DFT results

indium gallium aluminum phosphide (In3Ga2AlP6) (space group P3m1, #156) by PBE → theoretical largest E_g near the Fermi energy 0.783 eV, theoretical HOMO-LUMO gap 0.783 eV
Sc2AlN3 (space group C2/m) by PBEsol → electron band mass 0.20 mₑ
Mg-Sc compound Mg3Sc (space group Pm-3m, #221) by PBE → formation energy per atom -0.03 eV/atom
ZrTiSi4 (space group F222), (110) surface, 6.4 Å film by PBEsol → theoretical E_g 0.00 eV
Ti2CN (space group P-3m1, #164), (10-10) face, 10.4 Å thick film by PBE → theoretical E_g 0.00 eV
BiSbTe3 (space group Cm, #8), atomically thin sheet, layer count 1 by PBE+D3(BJ) → ionization energy 5.09 eV
strontium phosphide (Sr3P4) (space group Fdd2, #43), (010) face, 8.6 Å thick film by PBEsol → E_vac − E_CBM 2.22 eV
Ag3Br2I (space group I4/mmm, #139), (110) face, 8.7 Å thick film by PBEsol → ionization energy 5.25 eV
SiGe (space group P1, #1), magnesium-on-silicon substitution (MgSi) (site 3 of 4), 1 in every 16 substituted by PBE → a 4.022 Å, cell length b 6.499 Å, unit-cell edge length c 7.418 Å, average distance from the impurity site to the 4 nearest atoms 2.593 Å, ΔV/V (per-atom volumes) 0.985 %
1T-TaS2 (space group P-3m1), sheet, 4 layers by LDA → E_vac − E_F 5.36 eV; vs experiment: TaS2 (P-3m1): work function 5.2 eV
lithium arsenide (space group P6/mmm, #191), (11-20) face, 9.0 Å thick film by PBE → ionization energy 4.04 eV
ScN (space group R-3m), O substituting for N, under +2% of biaxial strain in the (111) plane, 25% O by PBE → a 3.259 Å, unit-cell edge length c 7.689 Å, average distance from the impurity site to the 6 nearest atoms 2.276 Å, ΔV/V (per-atom volumes) -0.667 %
Th-Pd compound ThPd (space group Pnma, #62), (001) face, 8.7 Å thick film by PBEsol → γ_surf 1.56 J/m2
Ga3P2As (space group P3m1), (11-20) surface, 5.9 Å film by HSE06@PBE → E_vac − E_CBM 4.62 eV
ruthenium zinc boride (RuZnB4) (space group Pmm2, #25), (110) face, 7.3 Å thick film by PBE → E_vac − E_F 4.45 eV
hafnium oxide (space group Pca2_1, #29), (010) face, 10.0 Å thick film by PBEsol → E_vac − E_CBM 3.47 eV; vs experiment: HfO2 (phase not stated): electron affinity 2.5 eV
thallium bismuth sulfide (space group R-3m, #166), neutral sulfur-site vacancy (VS), periodic cell with 28 atoms by PBE → theoretical largest E_g near the Fermi energy 0.637 eV, theoretical HOMO-LUMO gap 0.637 eV; vs experiment: undoped TlBiS2 (R-3m): band gap 0.4 eV
gallium aluminum nitride (Ga3AlN4) (space group Pm, #6), neutral nitrogen-site vacancy (VN) (site 3 of 4), periodic cell with 32 atoms by PBEsol (remark: doubtful: the moment doesn't fit the electron count, so bands are partly filled on this k-mesh) → theoretical largest E_g near the Fermi energy 2.140 eV, theoretical HOMO-LUMO gap 0.000 eV; vs experiment: Al0.25Ga0.75N (alloy): optical gap 4.2 eV (film, nanostructure, 10 K, approximate absorption edge, waveguide layer in GaN quantum dot heterostructure, photoluminescence excitation)
mohite (dicopper tin trisulfide), (010) face, 17.2 Å thick film by r²SCAN+rVV10 (remark: doubtful: it includes the strain energy of another functional's geometry) → γ_surf 0.66 J/m2
In2AlP2Sb (space group Imm2, #44), (100) face, 6.3 Å thick film by HSE06@PBE → ionization energy 5.25 eV
wolframite-type scandium niobate by PBEsol → average distance from Nb to its 6 nearest neighbors 2.002 Å
indium aluminum nitride (In3AlN4) (space group Pm, #6) by PBE → theoretical E_g 0.15 eV
GeP (space group C2/m), sheet, 2 layers by HSE06 (remark: doubtful: the k-mesh, or the interpolation on it, may be too coarse) → theoretical minimum direct band gap 1.346 eV; vs experiment: bulk GeP (C2/m): band gap 0.9 eV
zirconium nitride (Zr3N2) (space group R-3c, #167), (0001) face, 10.5 Å thick film by LDA → electronic density of states near the Fermi level (within about 0.2 eV) 0.764 states/eV per atom